When Rb2Ni3MnF12 (R-3m) is calculated with PBE+U, the volume is 15.4 Å³ per atom.
When MoTaTi (Imma) is calculated with EAM (force field) (remark: without LO-TO splitting), the highest optical phonon frequency at Γ is 442 cm^-1.
When AsCd2I (R-3m) (+2% (10-10) biaxial strain) is calculated with PET-OMat-S (machine-learned potential), the strain energy is 3.010 meV per atom and the direction-averaged in-plane stress σ_ip (positive for tension) is 0.815 GPa.
We ran hybrid DFT (HSE06) on CaSe4Y2 (Fd-3m) and found that its calculated minimum direct energy gap is 3.112 eV.
When CdCl2-type Cl2Ni (-4.5% (0001) biaxial strain) is calculated with LDA+U, the largest single-site spin moment (m_max) is 1.654 μ_B. In experiments on unstrained Cl2Ni (CdCl2 type, R-3m), the ordered moment is 2.11 μB (for Ni).
When ordered Sn1.5Ge1.5N4 (Pm) (+1.5% (001) biaxial strain) is calculated with DFT (PBEsol), the a-axis length is 8.407 Å, the lattice parameter b is 3.294 Å, the lattice constant c is 8.416 Å, the ρ is 5.609 g cm⁻³, the mean NN distance is 1.905 Å and the shortest Sn nearest-neighbour distance is 1.994 Å.
We ran DFT (LDA) on CrB-type AlHf and found that its density of states within about 0.2 eV of the Fermi energy is 0.581 states/eV per atom and its Fermi velocity averaged over the Fermi surface is 4.592 10⁵ m/s.
When HP3-S2Si (-0.8% (001) biaxial strain) is calculated with WC, the strain energy is 0.339 meV per atom and the direction-averaged in-plane stress σ_ip (positive for tension) is -0.166 GPa.
We ran DFT (PBEsol) on CdGa2S4 (Fd-3m) and found that its electron band mass is 0.26 mₑ. In experiments on CdGa2S4 (I-4), the electron mass is 0.19 m_e (single crystal, in the basal plane, 10 K, analysis of measured exciton spectra).
When orthorhombic SiSe2 (Ibam) (+1.5% biaxial strain in the (100) plane) is calculated with r2SCAN+D3(BJ), the (100) out-of-plane strain is -1.059 %.
When ordered ZnS0.6Se0.2Te0.2 (Imm2) is calculated with HSE06+D3(BJ), the calculated minimum direct energy gap is 2.195 eV.
When S2W (P63/mmc) (-1.5% (0001) biaxial strain) is calculated with PET-MAD-S 1.6+D3(BJ) (machine-learned potential), the volume is 17.5 Å³ per atom. In experiments on unstrained S2W (P63/mmc), the volume is 17.68 Å³/atom (diffraction).